Calculated properties

We ran r2SCAN on a Cl-on-F substitution in tetragonal BaCuSeF [P4/nmm, no. 129] (site fraction 1/8) and found that its calculated widest gap near the Fermi level is 1.632 eV and its calculated gap between filled and empty levels is 1.632 eV. Measurements on BaCuSeF (P4/nmm) find a band gap of 3.0 eV (298 K, bulk, undoped).
We ran HSEsol on tetragonal Mg3CdTe4 [P-4m2, no. 115] and found that its calculated widest gap near the Fermi level is 2.718 eV and its calculated gap between filled and empty levels is 2.718 eV. Measurements on Mg3CdTe4 (alloy, F-43m) find a band gap of 2.8 eV (film).
When K3GeSe3 [C2/m] is calculated with HSE06, the calculated widest gap near the Fermi level is 2.850 eV and the calculated gap between filled and empty levels is 2.850 eV.
We ran HSE06 on rhombohedral Na2AgSbBr6 [R3, no. 146] and found that its calculated widest gap near the Fermi level is 2.741 eV and its calculated gap between filled and empty levels is 2.741 eV.